With B3PW91, we obtain for ZrNI (P4/nmm) a calculated band gap of 3.11 eV.
Calculations on Al2ZnCuAu2Sc2 (P-4m2) with GGA-PBEsol yield a calculated band gap of 0.00 eV.
With DFT-LDA, we obtain for yttrium copper telluride (YCu5Te) (P4/mmm) a calculated band gap of 0.00 eV.
Calculations on HfZn3Ga3 intermetallic (R-3m) with HSEsol yield a calculated band gap of 0.00 eV.
With r²SCAN+SOC, we obtain for NiGeO3 (R-3) a calculated band gap of 2.60 eV.
With revPBE0, we obtain for stannite SnCdCu2Te4 (uniaxial [001] strain of +1.6%) a calculated band gap of 1.35 eV.
With rev-vdW-DF2, we obtain for aluminum zirconium oxide (Al2ZrO5) (Cmcm) (biaxially strained by -0.5% in the (001) plane) a calculated band gap of 4.77 eV.
With GGA-PBEsol, we obtain for La2Cl3I3 (P-6) a calculated band gap of 2.67 eV.
With PBE0-1/3, we obtain for ScKSeTe (R3m) a calculated band gap of 2.92 eV.
Experiment gives YSi2 (phase not stated) a band gap of 0 eV (metallic, no gap). With rev-vdW-DF2, we obtain for yttrium disilicide (Fddd) a calculated band gap of 0.00 eV.
With HSE, we obtain for TaZr3C2N2 (R-3m) (biaxially strained by -1.5% in the (0001) plane) a calculated band gap of 0.00 eV.
Calculations on V2Al3 intermetallic (C2/m) (uniaxial [001] strain of -1%) with HSE yield a calculated band gap of 0.00 eV.
Calculations on FrAlO2 (Fd-3m) with HSE yield a calculated band gap of 5.64 eV.
With SCAN, we obtain for titanium tantalum nitride (TiTa2N) (P4/nmm) (same cell size and shape as TiV2N) a calculated band gap of 0.00 eV.
Calculations on WC-type ruthenium monoboride (biaxially strained by -2% in the (10-10) plane) with HSE yield a calculated band gap of 0.00 eV.
With DFT-LDA, we obtain for HfRb2Cl2I4 (C2/m) a calculated band gap of 2.18 eV.
Calculations on magnesium mercury zinc sulfide (Mg2HgZnS4) (P3m1) (at 2 GPa) with HSE yield a calculated band gap of 2.22 eV.
With HISS, we obtain for strontium silver lead germanide (SrAg2PbGe) (Imm2) a calculated band gap of 0.00 eV.
With HSE, we obtain for iron scandium fluoride (FeScF6) (R-3) (same cell size and shape as FeAuF6) a calculated band gap of 5.35 eV.
Experiment gives unstrained GeO2 (rutile, P42/mnm) a band gap of 4.6 eV (single crystal, spectroscopic ellipsometry). With HSE, we obtain for alpha-cristobalite GeO2 (P41212) (-1.5% biaxial strain in the (100) plane, other dimensions held) a calculated band gap of 5.46 eV.
Calculations on lanthanum manganese silicide (LaMn2Si2) (I4/mmm) with HISS yield a calculated band gap of 0.00 eV.
Calculations on Nb5Mo3 intermetallic (P4/mmm) (at 4.5 GPa) with r²SCAN+SOC yield a calculated band gap of 0.00 eV.
Calculations on scandium indium aluminum nitride (Sc3In3Al2N8) (P2/m) (uniaxial [010] strain of -2%) with SG4 yield a calculated band gap of 1.81 eV.
With sX-LDA, we obtain for thortveitite-type YPS a calculated band gap of 6.21 eV.